Simulation summary

Calculations on a thin (010)-oriented layer of Mg-Ni-Ga compound Mg2NiGa3 (roughly 8 angstroms thick, using the ordered phase's crystallographic axes) with PBEsol yield a calculated band gap of 0.00 eV. With HSE06, we obtain for the Fe-Co-Ga compound Fe2Co3Ga (space group No. 164) a calculated band gap of 0.00 eV. Calculations on CaMnRuSi2 (calcium manganese ruthenium silicide) (space group No. 119) with HSE06 yield a calculated band gap of 0.00 eV. Calculations on the (11-20) surface plane of WRuNiSi3 (tungsten ruthenium nickel silicide) (space group No. 160) (3.9 Å thin film) with PBEsol yield a calculated band gap of 0.00 eV. Calculations on Cs2SnCl3Br(100) surface (space group No. 107) (5.5 Å thin film) with HISS+SOC yield a calculated band gap of 3.99 eV. Calculations on MgBeSn2As4 (magnesium beryllium tin arsenide) (space group No. 82) with PBE0 yield a calculated band gap of 1.86 eV. Calculations on a thin (100)-oriented layer of SrZnAsF (approximately 8 Å thick, with Bi on the outermost As sites) with HSEsol yield a calculated band gap of 0.67 eV. Calculations on a thin (10-11)-oriented layer of Ta-W-Mo compound Ta2W3Mo2 (roughly 11 angstroms thick, using the ordered phase's crystallographic axes) with HSE06 yield a calculated band gap of 0.00 eV. With HSE12, we obtain for Ti6CN2O3(100) surface (space group No. 12) (19.1 Å thin film) a calculated band gap of 0.00 eV. Calculations on NpOSe(100) surface (space group No. 129) (3.8 Å thin film) with PBEsol+U yield a calculated band gap of 1.29 eV. Calculations on the Co-Ni-Cu compound CoNiCu5 (space group No. 15) with HSE06 yield a calculated band gap of 0.00 eV. Measurements on bulk PdCu3 (Fm-3m) find a band gap of 0 eV (a metal, no gap). With HSE06, we obtain for L12 PdCu3(311) surface (6.6 Å thin film) a calculated band gap of 0.00 eV. Calculations on Cs2CaCl2IBr (space group Cmcm) with HSE06 yield a calculated band gap of 5.29 eV. With PBEsol, we obtain for the (010) surface plane of Sr5Si4 (strontium silicide) (space group No. 12) (4.8 Å thin film) a calculated band gap of 0.00 eV. In experiments on Cd0.5Zn0.5S0.5Se0.5 (wurtzite, P63mc), the band gap is 2.43 eV (film, 300 K, optical transmission). Calculations on CdZnSSe (space group No. 31) with HISS yield a calculated band gap of 2.66 eV. With r2SCAN, we obtain for a thin (11-20)-oriented layer of Ti2InN (titanium indium nitride) (roughly 9 angstroms thick, using the ordered phase's crystallographic axes) a calculated band gap of 0.00 eV. With HSE06, we obtain for LaPtSbO6 (space group No. 149) a calculated band gap of 4.24 eV. Calculations on In5Sn (space group R32) with HSEsol yield a calculated band gap of 0.00 eV. Calculations on SrAu2SnSe2S2 (space group No. 5) with HSE06 yield a calculated band gap of 1.48 eV. With HSE12s, we obtain for the (100) surface plane of RbLiCl2 (rubidium lithium chloride) (space group No. 129) (7.1 Å thin film) a calculated band gap of 6.03 eV. In the lab, Bi0.5Y0.5VO4 (alloy, I41/amd) shows a band gap of 2.7 eV (diffuse reflectance onset). With HSE06, we obtain for YBiV2O8 (yttrium bismuth vanadium oxide) (space group No. 119) a calculated band gap of 4.14 eV. With HSEsol, we obtain for the (110) surface plane of W-Cr compound W2Cr (space group No. 139) (10.8 Å thin film) a calculated band gap of 0.00 eV. With mBEEF, we obtain for the (100) surface of Zr2Ag3 (space group P4/nmm) (7.0 Å film) a calculated band gap of 0.00 eV. In experiments on bulk MgSnN2 (alloy, Fm-3m), the band gap is 2.3 eV. With HISS, we obtain for the (100) surface of MgSnN2 (space group Pna21) (5.9 Å film) a calculated band gap of 2.01 eV. Calculations on CsPtF6 (cesium platinum fluoride) (space group No. 166) with r2SCAN yield a calculated band gap of 0.00 eV. Calculations on the Pd-In-Ga compound Pd8InGa2 (space group No. 71) with HSE06 yield a calculated band gap of 0.00 eV. With optB86b-vdW, we obtain for the (101) surface plane of Hf-Ni-Sn compound Hf4NiSn (space group No. 124) (8.4 Å thin film) a calculated band gap of 0.00 eV. Calculations on MoVPt2Se8 (molybdenum vanadium platinum selenide) (space group No. 3) with vdW-DF-cx (remark: doubtful: the cells may differ in a second way, such as a distortion that only some of them made, so their differences needn't come from the stated change) yield a calculated band gap of 0.00 eV. Calculations on an isolated sheet of Zr3TiTe8 (zirconium titanium telluride) (space group No. 166) (layer count 3) with HSE06+D3(BJ) yield a calculated band gap of 0.00 eV. When bulk Ta2AlC (211 MAX phase, P63/mmc) is measured, the band gap is 0 eV (a metal, no gap). Calculations on 211 MAX phase Ta2AlC(10-10) surface (13.3 Å thin film) with HSE06 yield a calculated band gap of 0.00 eV. Calculations on PdAl2 (space group Fm-3m) with r2SCAN yield a calculated band gap of 0.00 eV. With r2SCAN, we obtain for the (100) surface of HfZrCN (space group I-4m2) (6.9 Å film) a calculated band gap of 0.00 eV.